LAK run on Cr1 Ir1 Ta2 (space group P4/mmm), -1.2% (001) biaxial strain finished: density of states within about 0.2 eV of the Fermi level = 0.661 states/eV per atom, mean Fermi velocity = 3.835 10⁵ m/s, energy relative to the unstrained cell = 5.444 meV/atom, mean in-plane stress, positive in tension = -3.415 GPa
HSE run on Ag2 Ga2 Y1 (space group I4/mmm) finished: elastic constant C33 = 114.7 GPa, elastic constant C44 = 35.40 GPa, Poisson's ratio (Hill average) = 0.353, longitudinal speed of sound in a polycrystal = 4.043 km/s, transverse speed of sound in a polycrystal = 1.925 km/s, elastic Debye temperature = 238.2 K
r²SCAN run on V4SiS8 (space group F-43m), on the lattice of V4SiSe8 finished: magnetic moment = 0.31 μB/atom
HSE run on Cd1 Hg1 Pb4 S4 Se2 (space group P1) finished: highest zone-centre vibration of the computed cell = 265.1 cm⁻¹, energy of mixing from Pb2CdS2Se and Pb2HgS2Se in the Cm structure = 0.327 meV/atom
HSE run on Al1 H1 P1 Rb1 (space group P6_3mc) finished: lowest optical phonon at the zone centre (negative if imaginary) = 61.39 cm⁻¹
r²SCAN+D3(BJ)-ATM run on Zr3V2Zn (space group P4/mmm) (remark: not the ground state; doubtful) finished: formation energy = 0.06 eV/atom
GGA-PBEsol run on Hf2 Ir6 Pt3 Zr1 (space group C2/m), +1.5% (001) biaxial strain finished: lowest optical phonon at the zone centre (negative if imaginary) = 88.27 cm⁻¹
BEEF-vdW run on Al4 Bi1 N1 P2 (space group P-4m2) finished: theoretical band gap = 0.00 eV
PET-OMAD-S (machine-learned potential) run on indium phosphide, applied [110]–[001] shear of +2.4% finished: mean lattice thermal conductivity at 300 K = 56.30 W/(m K), mean lattice thermal conductivity at 300 K with a single isotope of each element = 56.83 W/(m K) [measured: InP (F-43m): thermal conductivity 0.68 W/(cm K) (300 K, n-type)]
TPSS run on Hf1 N6 V1 W4 (space group P3m1), lattice fixed to that of HfTi4VN6 finished: density of states within about 0.4 eV of the Fermi level = 0.510 states/eV per atom
evGW0@r²SCAN run on Bi4 O7 (space group P-1), -1% (001) biaxial strain finished: theoretical smallest direct gap = 2.651 eV [measured: unstrained Bi4 O7 (P-1): band gap 1.89 eV (optical gap quoted from earlier work)]
HSE run on Ni1 Sn1 (space group P6/mmm) finished: lowest optical phonon at the zone centre (negative if imaginary) = 84.62 cm⁻¹